We ran r2SCAN+rVV10 on tetragonal CsAgIn₄ (space group P4/nmm) and found that its average volume per atom is 30.4 Å3/atom.
When trigonal Ni₃IrS₈ (space group P-3m1) is calculated with r²SCAN, the bulk modulus K is 54 GPa.
We ran r²SCAN on tetragonal FePd₂ (space group I4/mmm) and found that its largest local moment is 3.35 Bohr magnetons, its saturation magnetisation μ_0M_s is 1.07 T, its modulus of the electron spin polarization P(EF) is 59 % and its E(lowest non-FM order) − E(FM) is 28 meV per magnetic atom.
When Be2NiAl2GeO8 (space group P21/c) is calculated with r2SCAN+U, the heat of formation is -2.65 eV per atom.
We ran r2SCAN+rVV10 on orthorhombic Pd₆Ge₂Te (space group Pnma) and found that its average volume per atom is 16.2 Å3/atom.
We ran RPBE on the (101) surface of TbPdGa (space group Pnma) and found that its DFT (RPBE) adsorption energy for C* is 2.22 eV, its RPBE adsorption energy of CH₃ is 0.65 eV and its RPBE adsorption energy difference ΔE_C − ΔE_CH₃ is 1.57 eV.
We ran r2SCAN+U on monoclinic V₂Si₄O₁₃ (space group C2) and found that its calculated band gap after filling with lithium is 1.47 eV.
When the (110) surface of Lu2Pt2O7 (space group Fd-3m) is calculated with r²SCAN, the surface energy is 2.42 J m-2.
When orthorhombic SrLu₂Se₄ (space group Pnma) is calculated with r²SCAN, the optical dielectric constant calculated with r2SCAN is 6.32.
We ran r²SCAN on a neutral S vacancy in Li12Ge2S5 (space group R-3m) (S-rich) and found that its energy of formation is 5.16 eV.
In the lab, Fe2CoSi (F-43m) shows a saturation moment per atom of 1.22 μB (polycrystal, 5 K, SQUID magnetometry at 5 T). When inverse Heusler Fe₂CoSi (space group F-43m) is calculated with r²SCAN, the largest local moment is 2.81 Bohr magnetons, the saturation magnetisation μ_0M_s is 1.42 T, the modulus of the electron spin polarization P(EF) is 13 % and the E(lowest non-FM order) − E(FM) is 126 meV per magnetic atom.
We ran r²SCAN on hexagonal LaIr₅ (space group P6/mmm) and found that its heat of formation is -0.31 eV per atom.
When hexagonal Zr₄C₃Te₂ (space group P6₃/mmc) is calculated with r²SCAN, the heat of formation is -0.78 eV per atom.
We ran r2SCAN+U on LiNi2TiSi2O8 (space group Pc) and found that its crystallographic density Dx is 4.15 g/cc.
When PtTe2 (space group R-3m) is calculated with r2SCAN+rVV10, the bulk modulus K is 40 GPa.
When a rhombohedral SrZr₂CN₂(10-14) slab (space group R-3m) is calculated with r²SCAN, the WF is 2.17 eV.